According to DFT-PBE, ordered In0.5Ga0.5P0.5As0.5 in R3m (+0.75% uniaxial strain parallel to [11-20]) has a V/N of 25.2 Å³/atom. According to SevenNet-l3i5 (machine-learned potential), MoNiSi4 in R-3m (at a pressure of 2.5 GPa) has a V/N of 14.2 Å³/atom. According to EAM (force field), Fe2PtPdNi4 in Pmmm ((001) biaxial strain, ε = -2%) has a V/N of 11.8 Å³/atom. At the DFT-PBEsol level, PtCoNi2Si8 in R3m (at a pressure of 6 GPa) shows a V/N of 13.1 Å³/atom. At the DFT-r2SCAN level, half-Heusler YNiSb shows a V/N of 21.2 Å³/atom. Experimentally, it has a volume of 20.96 Å³/atom (diffraction). At the DFT-PBEsol level, Ru8CuAl7 in I4/mmm ((001) biaxial strain, ε = +1%) shows a V/N of 13.2 Å³/atom. According to DFT-r2SCAN, Ba4Y2ScInSe10 in Cm has a V/N of 29.9 Å³/atom. According to PBE+U, MnAsO4F in Pnma has a V/N of 13.1 Å³/atom. At the DFT-r2SCAN level, Ba2TiPbO6 in Amm2 shows a V/N of 14.6 Å³/atom. According to DFT-r2SCAN, Ga3Al3PAs5 in P3m1 has a V/N of 22.5 Å³/atom. At the DFT (LDA) level, demicheleite-(I) (BiSI) in Pnma (-3% uniaxial strain parallel to [100]) shows a V/N of 28.0 Å³/atom. When unstrained BiSI (Pnma) is measured, the volume is 29.62 Å³/atom (diffraction). According to PET-OMat-S (machine-learned potential), Y6CoBr10 in P-1 has a V/N of 32.9 Å³/atom. According to DFT-PBEsol, Mg3CdZn2O6 in Cm ((001) biaxial strain, ε = -1.2%) has a V/N of 12.4 Å³/atom. At the PET-OMat-S (machine-learned potential) level, YNi2Si2 in I4/mmm shows a V/N of 14.9 Å³/atom. When it is measured, the volume is 14.97 Å³/atom (diffraction). At the DFT-PBE level, Ta2TiNbV2C4 in Pm shows a V/N of 11.9 Å³/atom. According to DFT-PBE, ordered LiTa0.5Nb0.5O3 in R-3 (at a pressure of 9 GPa) has a V/N of 10.3 Å³/atom.